With r2SCAN+D4, we obtain for KAg2PS4 (#121) a lattice constant a of 6.624 Å and a lattice constant c of 8.101 Å. Experiment gives it a = 6.647, c = 8.169 Å (diffraction).
With DFT-r2SCAN, we obtain for Tl2S (R3) a lattice constant a of 12.358 Å and a lattice constant c of 18.806 Å. When it is measured, a = 12.2, c = 18.17 Å (distorted anti-CdI2 type, synthetic).
With DFT-r2SCAN, we obtain for CuFeS2 (I-42d) a calculated band gap of 0.48 eV. As measured, it has a band gap of 0.53 eV (chalcopyrite).
With r2SCANh, we obtain for stannite Cu2CoSnS4 an energy of formation of -0.55 eV per atom.
Calculations on rutile MnF2 (P42/mnm) with r2SCAN+rVV10, with HSE06's ε∞ yield a static permittivity of 7.6.
Calculations on hauerite (MnS2) with SCAN yield a volume of 18.4 Å³ per atom. In the lab, MnS2 (Pa-3) shows a volume of 18.76 Å³/atom (diffraction).
With DFT-HSE06, we obtain for cubic Cs2SnBr6 a lattice constant a of 11.197 Å. Experimentally, Cs2SnBr6 (Fm-3m) has a = 10.77 Å (K2PtCl6 type).
With r2SCANh, we obtain for Ni (#225) a bulk modulus of 214 GPa. Experiment gives it a bulk modulus of 176 GPa (fcc, commercial purity).